DFT results

Pd2CuIn3 (P4/mmm)
functional: DFT (PBEsol)
density of electronic states g(E) within roughly 0.4 eV on either side of the Fermi level: 0.302 states/eV per atom

TiSi₂ (P3₂12, No. 153), magnesium atom occupying a silicon lattice site, 1/18 substitution
functional: HSE12+SOC
density of electronic states g(E) within roughly 0.4 eV on either side of the Fermi level: 0.326 states/eV per atom

PuOBr (P4/nmm, No. 129), (100) facet, 8.1 Å thick layer
functional: HSE06 hybrid DFT
remark: doubtful: it includes the strain energy of another functional's geometry
specific surface energy: 0.46 J m-2

HfGe₂ (C2/c, No. 15), silicon atom occupying a germanium lattice site (8-fold site), 1/20 substitution
functional: r2SCAN meta-GGA
density of electronic states g(E) within roughly 0.4 eV on either side of the Fermi level: 0.272 states/eV per atom

PtMg₁₁Sr (C2/m, No. 12), calcium atom occupying a strontium lattice site, 1/4 substitution
functional: vdW-DF-C09
remark: doubtful: it includes the strain energy of another functional's geometry
substitutional energy: 0.26 eV

Ag4Cl2IBr (I-4)
functional: HSE12s
harmonic mean of the directional hole effective masses: 0.815 mₑ

NiInGe (F4̄3m, No. 216), neutral germanium-on-indium antisite defect, 24 atoms/cell
functional: BEEF-vdW
density of electronic states g(E) within roughly 0.4 eV on either side of the Fermi level: 0.385 states/eV per atom

CrSc₂C₂ (C2/m, No. 12), (001) facet, 22.0 Å thick layer
functional: HSE03
electron work function: 3.20 eV

RhBa₃C₃N₃ (P6₃/m, No. 176), (0001) facet, 11.5 Å thick layer
functional: vdW-DF-cx
E_vac − E_CBM: 1.11 eV

TlBeCl₃ (C2/m, No. 12), (110) facet, 13.5 Å thick layer
functional: WC
remark: doubtful: it includes the strain energy of another functional's geometry
specific surface energy: 0.07 J m-2

AlFe₂ (I4₁/amd, No. 141), (110) facet, 3.8 Å thick layer
functional: r2SCAN meta-GGA
mean distance to the closest neighbouring atom: 2.453 Å
z_max − z_min of the slab's atomic positions: 2.771 Å
separation of the closest pair of atoms: 2.276 Å

InAl5As6 (R3)
functional: MS1
calculated widest band gap in the vicinity of the Fermi level: 1.971 eV
calculated HOMO-LUMO energy gap ΔEHL: 1.971 eV

NaRhSe2 (R-3m), Co substituting for Rh, 1 in 7
functional: r2SCAN meta-GGA
unit-cell edge length a: 3.756 Å
unit cell dimension c: 19.71 Å
mean dopant–neighbour distance over the 6 closest atoms: 2.439 Å
relative change in mean atomic volume: -1.062 %

CeMg (Pm3̄m, No. 221), (110) facet, 8.0 Å thick layer
functional: PBEsol+SOC
calculated energy gap: 0.00 eV
experiment: bulk CeMg (CsCl type, Pm-3m): band gap 0 eV (a metal, no gap)

YScAuAg (F-43m), (110) surface, 9.8 Å film
functional: DFT (PBEsol)
electron work function: 3.43 eV

SnPb₄Te₅ (I4/mmm, No. 139), (100) facet, 4.5 Å thick layer
functional: r2SCAN meta-GGA
ionization energy: 4.73 eV

paraelectric Al₂BaO₄
functional: GAM
calculated widest band gap in the vicinity of the Fermi level: 3.952 eV
calculated HOMO-LUMO energy gap ΔEHL: 3.952 eV
experiment: Al2BaO4 (P63): optical gap 6.5 eV (roughly, at 10 K, by ultraviolet excitation spectroscopy, on a powder)

Sn3TeO4Br2 (Amm2)
functional: DFT (PBEsol)
harmonic mean of the directional hole effective masses: 0.628 mₑ
isotropic shear modulus μ (Hill approximation): 26.27 GPa
Young's modulus (Voigt–Reuss–Hill average): 66.69 GPa
maximum phonon frequency at Γ (simulation cell): 547.4 1/cm
ν (Hill average): 0.269
longitudinal sound speed in the polycrystalline material: 3.652 km s⁻¹

Ga₆Ag₅Mg (C2/m, No. 12), (010) facet, 4.4 Å thick layer
functional: DFT-LDA
remark: doubtful
density of electronic states g(E) within roughly 0.2 eV on either side of the Fermi level: 0.525 states/eV per atom

AgP2BiS6 (P-1), As substituting for S (site 2 of 6), 1 in 24
functional: r²SCAN+D3(BJ)-ATM
remark: doubtful: it includes the strain energy of another functional's geometry
substitutional energy: 1.64 eV

Mo3WSe8 (Imm2)
functional: HSE06+D3(BJ)
calculated energy gap: 1.38 eV

Ag₃LaSb₂ (P3̄m1, No. 164), (101̄0) facet, 16.0 Å thick layer
functional: DFT (PBEsol)
electron work function: 4.23 eV

Pt₁₂VNbTi₂ (I4/mmm, No. 139)
functional: DFT (PBEsol)
density of electronic states g(E) within roughly 0.4 eV on either side of the Fermi level: 0.770 states/eV per atom
spin polarisation near the Fermi level: 39.04 %
largest local magnetic moment (spin contribution): 1.734 Bohr magnetons
mixing energy relative to TiVPt₆ and TiNbPt₆ in the P4/mmm structure: -10.88 meV atom⁻¹

Sr2Pd4In3Ga (P-4m2), Y substituting for Sr, 1 in 8
functional: HSE06 hybrid DFT
density of electronic states g(E) within roughly 0.4 eV on either side of the Fermi level: 0.399 states/eV per atom